Simulation summary

Crystal  Space group  Case  experiment  Theory  Remark  Result
wurtzite ZnTe  #186  -3% biaxial strain in the (11-20) plane  ZnTe (P63mc): band gap 2.3 eV (nanostructure, micro-photoluminescence of single nanowires at room temperature)  DFT-r2SCAN  -  calculated min. direct gap 1.677 eV
Ni2P  I4/mcm  -  Ni2P (P-62m): formation enthalpy -44 kcal/mol (298 K)  SCAN+rVV10  -  enthalpy of formation -0.28 eV/atom
TiWNiAl<sub>5</sub>  #3  -  -  PET-OMat-S (machine-learned potential)  -  enthalpy of formation -0.27 eV/atom
SnSHCl  #160  -  -  optB86b-vdW  -  density of electronic states g(E) within roughly 0.2 eV on either side of the Fermi level 0.208 states/eV per atom; average electron speed at the Fermi level 2.016 10⁵ m/s
SnSi<sub>4</sub>  #119  -2% biaxial strain in the (001) plane  -  DFT-r2SCAN  -  cell parameter a 3.916 Å; lattice parameter c 28.87 Å; calculated density 3.466 g cm⁻³; mean nearest-neighbour distance 2.399 Å; d<sub>min</sub>(Sn–first shell) 2.538 Å; maximum distance from Sn to its first-shell neighbors 2.539 Å
KNaMnCl<sub>6</sub>  #5  spins up-up-down  -  DFT-HSE06  -  largest local spin magnetic moment μ<sub>spin</sub> 3.074 μB; E − E(FM start) 0.202 meV per Mn atom
Sn<sub>3</sub>Zn<sub>2</sub>Te<sub>5</sub>  #166  at 6 GPa  -  MS-PBEl  -  density of electronic states g(E) within roughly 0.2 eV on either side of the Fermi level 0.218 states/eV per atom
BaAuGa2  Cmcm  on the lattice of BaCuGa2  -  DFT (LDA)  -  density of electronic states g(E) within roughly 0.2 eV on either side of the Fermi level 0.410 states/eV per atom
Sr<sub>4</sub>Al<sub>5</sub>Sn  #38  -  -  rMS-RPBEl  doubtful: it includes the strain energy of another functional's geometry  enthalpy of formation -0.28 eV/atom
MgGeO<sub>3</sub>  #155  -  MgGeO3 (Pbca): optical gap 5.68 eV (polycrystal, 295 K, diffuse reflectance)  DD-r2SCANH  -  calculated E<sub>g</sub> 6.33 eV
Ba<sub>2</sub>ZnBi<sub>2</sub>  #72  -2.4% uniaxial strain along [010]  -  DFT-HSE06  -  calculated E<sub>g</sub> 0.48 eV
C<sub>24</sub>H<sub>56</sub>BiI<sub>9</sub>N<sub>4</sub>  #2  -1.5% uniaxial strain along [010]  unstrained C24H56BiI9N4 (P-1): volume 12.49 Å³/atom (290 K, diffraction)  DFT-PBEsol  -  atomic volume 12.4 Å3/atom
C<sub>11</sub>H<sub>20</sub>P<sub>2</sub>O<sub>3</sub>  #1  -  -  rVV10  doubtful: the result may have an error that comes from the set-up or the analysis  P-site bond distance averaged over the first neighbor shell 1.783 Å
PtTaS<sub>2</sub>Se<sub>2</sub>  #12  -  -  PET-OMAD-S (machine-learned potential)  doubtful: it includes the strain energy of another functional's geometry  enthalpy of formation -0.57 eV/atom
La<sub>2</sub>YBiTe<sub>2</sub>  #44  +2.4% uniaxial strain along [001]  -  DFT-HSE06  -  calculated E<sub>g</sub> 0.00 eV
Zr<sub>3</sub>TiS<sub>8</sub>  #215  -  -  HSE12  -  calculated min. direct gap 1.825 eV
RaMgSbH  #156  -  -  DFT-PBEsol  -  electron band mass 0.25 m_e
SiO<sub>2</sub>  #182  -  SiO2 (P3221): volume 12.56 Å³/atom (diffraction)  rigid-ion Morse (force field)  doubtful  atomic volume 17.0 Å3/atom
LiAgC<sub>2</sub>  #187  -  -  MACE-MPA-0 (machine-learned potential)  -  elastic constant C<sub>44</sub> 9.40 GPa; Poisson's ratio (Voigt–Reuss–Hill average) 0.327
MAX-phase V<sub>2</sub>GaC  -  -1.2% biaxial strain in the (10-10) plane  -  DFT-r2SCAN  -  density of electronic states g(E) within roughly 0.2 eV on either side of the Fermi level 0.557 states/eV per atom; strain energy 4.501 meV per atom; direction-averaged in-plane stress σ<sub>ip</sub> (positive for tension) -5.107 GPa
Au3Ga3S3Te2Se  Cm  -  -  DFT (LDA)  doubtful: it includes the strain energy of another functional's geometry  enthalpy of formation -0.16 eV/atom
Na<sub>4</sub>AlGaF<sub>10</sub>  #12  -  -  DFT-HSE06  -  calculated E<sub>g</sub> 8.16 eV
Y4AlSiNO8  P21/c  -  -  MACE-MPA-0 (machine-learned potential)  -  enthalpy of formation -3.30 eV/atom
V4ZnAlC2  P-6m2  +2% uniaxial strain along [1-100]  -  r2SCAN+D3(BJ)  -  density of electronic states g(E) within roughly 0.2 eV on either side of the Fermi level 0.586 states/eV per atom; strain energy 4.320 meV per atom; uniaxial stress (tension positive) 6.046 GPa
Ge<sub>13</sub>SiC<sub>2</sub>  #8  -3% uniaxial strain along [001]  -  DFT-r2SCAN  -  maximum distance from Si to its first-shell neighbors 2.409 Å; average strain perpendicular to the loading direction 0.576 %
Ba<sub>4</sub>BiI<sub>5</sub>  #71  +2.25% shear strain between [010] and [001]  -  GW (G₀W₀@r2SCAN)  -  calculated E<sub>g</sub> 2.46 eV
ZrMn<sub>6</sub>GaSn<sub>5</sub>  #187  on the lattice of ZrMn6GaPb5  -  optPBE-vdW  -  calculated E<sub>g</sub> 0.00 eV
Bi<sub>2</sub>WO<sub>6</sub>  #12  -4.5% uniaxial strain along [010]  -  B1WC  -  calculated E<sub>g</sub> 3.18 eV
wolframite InTaO4  P2/c  -3% uniaxial strain along [100], other dimensions held  -  DFT-PBEsol  -  electron band mass 1.06 m_e
Hf2Ti3Fe  R-3m  -  -  MACE-MPA-0 (machine-learned potential)  -  K<sub>0</sub> 137 GPa
CdTe  #166  -  CdTe (F-43m): density 6 g/cm³ (300 K)  rev-vdW-DF2  -  calculated density 6.115 g cm⁻³; mean nearest-neighbour distance 2.857 Å; cell parameter a 4.639 Å; lattice parameter c 20.98 Å; mean distance d<sub>avg</sub> of the 4 nearest atoms from the Cd site 2.902 Å
Pt5Ni3  Cmmm  spins alternating (100) planes  -  DFT-PBEsol  -  density of electronic states g(E) within roughly 0.4 eV on either side of the Fermi level 1.748 states/eV per atom; largest local spin magnetic moment μ<sub>spin</sub> 0.330 μB; total energy minus that of the run with ferromagnetic starting moments 33.86 meV per Ni atom